crystal	symmetry	experiment	functional	volume [Å3/atom]
Ta₄VGe₃	I4/mcm	-	PET-OMAD-S (machine-learned potential)	16
GaAlPSb	Cm	-	MACE-MPA-0 (machine-learned potential)	25
TaTe4	P4/mcc	TaTe4 (P4cc): volume = 28.89 Å³/atom (diffraction)	r²SCAN	30
PtSnTe	Pca2₁	-	GGA-PBEsol	23
EuZn₂Si₂	Fmmm	-	GGA-PBEsol	17
cubic perovskite SrFeO3	Pm-3m	-	HISS	11
Bi2Ge2O7	C2/m	-	HSE	15
TiIrO4	I41md	-	GGA-PBEsol	11